Computed values

| Formula | Space group | Case | Method | Remark | Theoretical band gap [eV] | experimental value |
|---|---|---|---|---|---|---|
| CTe$_2$ | Pa-3, cubic | - | HSE06 | - | 1.78 | - |
| Ti$_2$SnS$_3$Se$_3$ | P3m1, trigonal | -1.5% strain along [1-100], no Poisson relaxation | r²SCAN+rVV10 | - | 0.00 | - |
| B-Ta2O5 | C2/c | +1.5% biaxial strain in the (001) plane, other dimensions held | HSE06 | - | 4.50 | unstrained Ta2O5 (Amm2): band gap = 4.0 eV (powder, diffuse reflectance) |
| Pb5Se3Te2 | C2/m | at 1.5 GPa | mBEEF | - | 0.68 | - |
| Na2CO3 | P63/mmc | -0.5% biaxial strain in the (0001) plane | HSE06 | - | 4.98 | - |
| Hf$_3$InP | Cmcm, orthorhombic | - | HSE06 | - | 0.00 | - |
| GeSb4Se7 | P-3m1 | - | LDA | doubtful: the k-points may have missed a band edge, or a crossing of bands | 0.36 | - |
| TaNbCo$_2$Ag$_4$ | P-4m2, tetragonal | - | HSE06 | - | 0.00 | - |
| Ru$_2$Ni | Pnma, orthorhombic | - | vdW-DF2 | - | 0.00 | - |
| MgPd$_2$Zn | P4/mmm, tetragonal | P4/mmm ordering, 67% unlike pairs | HSE06 | - | 0.00 | - |
| Ti$_2$RuCoSb$_2$ | R3m, rhombohedral | lattice parameters set to Ti$_2$FeCoSb$_2$ values | LDA | - | 0.00 | - |
| Zr$_3$TaC$_2$ | C2/m, monoclinic | - | HSE06 | - | 0.00 | - |
| Co$_2$RuPd | P2$_1$/m, monoclinic | - | HSE06 | - | 0.00 | - |
| BiTe | F-43m | - | WC | - | 0.00 | - |
| Ni$_3$AlGe$_2$ | P4/mmm, tetragonal | under an applied pressure of 2.5 GPa | r2SCAN | - | 0.00 | - |
| CrFe2Ni9 | P4/mmm | - | HISS | - | 0.00 | - |